DFT results

When monoclinic Sr4As2ClBr [P2/m] ((100) in-plane biaxial strain of +1%) is calculated with rev-vdW-DF2, the atomic volume is 32.4 Å³ per atom.
We ran PBEsol on orthorhombic FrCuS [Cmcm] and found that its me* is 0.39 mₑ.
When tetragonal Sr2Ca2Bi2S [I4/mmm] is calculated with LDA, the formation energy from the elements is -1.37 eV per atom.
We ran HSE06 on tetragonal CsRbGeCl4 [I4mm] (uniaxial [110] strain of -1%) and found that its a-axis lattice constant is 5.253 angstrom, its c lattice constant is 17.01 angstrom, its calculated density is 3.062 g cm⁻³, its mean distance to the closest neighbouring atom is 2.847 angstrom, its minimum first-shell distance around Ge is 2.511 angstrom and its distance from germanium to the furthest atom in its first coordination sphere is 2.900 angstrom.
We ran LDA on ε-dititanium nitride [P42/mnm] (remark: doubtful: it includes the strain energy of another functional's geometry) and found that its formation energy from the elements is -1.63 eV per atom. As measured, it has a formation enthalpy of -397.4 kJ/mol (handbook value quoted as experimental).
When hexagonal Mo6As5P [P-62m] is calculated with r2SCAN, the lowest optical phonon frequency at Γ (imaginary shown as negative) is 139.9 1/cm.
When MgAl2O4 spinel [Fd-3m] is calculated with PBEsol (remark: without LO-TO splitting), the highest optical phonon frequency at Γ is 746 1/cm. Experimentally, MgAl2O4 (Fd-3m) has a highest zone-centre phonon of 768 cm⁻¹ (cubic spinel, single crystal, confocal Raman).
When orthorhombic Mg6La4CuAg [Fmm2] is calculated with HSE06, the atomic volume is 27.0 Å³ per atom.
When hexagonal PdIn [P63/mmc] is calculated with r2SCAN, the atomic volume is 20.2 Å³ per atom.
We ran PBEsol on tetragonal Cs2SrF4 [I4/mmm] ((001) in-plane biaxial strain of -0.5%) and found that its atomic volume is 23.3 Å³ per atom.
When L12 TiIr3 [Pm-3m] (at 10 gigapascals) is calculated with CHGNet 0.3.0 (machine-learned potential), the atomic volume is 14.1 Å³ per atom. In the lab, TiIr3 (Pm-3m) at ambient pressure shows a volume of 14.36 Å³/atom (diffraction).
We ran PBEsol on zinc-blende ZnS [F-43m] (-2% uniaxial strain along [001]) and found that its calculated minimum direct energy gap is 2.043 eV. As measured, unstrained ZnS (zinc blende, F-43m) has a band gap of 3.68 eV (direct, bulk).
We ran r2SCAN on trigonal Zr2PdPt3Al2 [P3m1] and found that its 300 K lattice-scattering resistivity in the basal plane is 25.05 μΩ cm, its ρc (phonon-limited, 300 K) is 59.45 μΩ cm, its electron-phonon mass enhancement parameter λ is 0.459 and its electron mean free path λ (300 K) is 5.216 nm.
When monoclinic Zr2Au [C2/m] is calculated with r2SCAN+SOC, the average DOS within approximately ±0.4 eV of the Fermi level is 0.611 states/eV per atom.
We ran DD-r2SCANH on AgCuCdSiSe4 [I-4] (+1.2% uniaxial strain along [110]) and found that its calculated minimum direct energy gap is 1.406 eV.
When tetragonal NaLiIn2Te4 [I-4] is calculated with PBEsol+D3(BJ), the atomic volume is 34.1 Å³ per atom.
We ran r2SCAN on tetragonal NbPd6Ga [P4/mmm] and found that its atomic volume is 15.0 Å³ per atom.
We ran PET-OMAD-S (machine-learned potential) on Mg2YSi2 [P4/mmm] (-0.8% biaxial strain in the (001) plane) and found that its energy difference ΔE with respect to the unstrained lattice is 1.326 meV per atom and its mean biaxial stress (tension positive) is -1.363 GPa.
We ran r2SCAN on orthorhombic CdHg2ZnTe4 [Amm2] and found that its calculated density is 6.731 g cm⁻³, its mean distance to the closest neighbouring atom is 2.748 angstrom, its a-axis lattice constant is 4.559 angstrom, its b is 9.140 angstrom, its c lattice constant is 12.90 angstrom and its average bond length from Cd to its 4 closest atoms is 2.812 angstrom.
We ran AM05 on tetragonal magnesium boron nitride [P4/mmm] (remark: doubtful: the gap is so narrow that the bands may be inverted) and found that its me* is 0.24 mₑ.
We ran r2SCAN on tetragonal LuScZnIn [I4/mmm] and found that its calculated density is 7.739 g cm⁻³, its mean distance to the closest neighbouring atom is 2.983 angstrom, its a-axis lattice constant is 4.921 angstrom, its c lattice constant is 14.18 angstrom, its average bond length from Sc to its 13 closest atoms is 3.188 angstrom and its average bond length from Lu to its 13 closest atoms is 3.190 angstrom.
We ran HSE06 on Zn4SSe3 [P3m1] (at 6 GPa) and found that its calculated minimum direct energy gap is 2.775 eV.
When BaCaPtGa [R3m] is calculated with HSE06 (remark: doubtful: it includes the strain energy of another functional's geometry), the formation energy from the elements is -0.71 eV per atom.
When Y3LuB4 [Cm] is calculated with MACE-MPA-0 (machine-learned potential), the lowest optical phonon frequency at Γ (imaginary shown as negative) is 80.37 1/cm.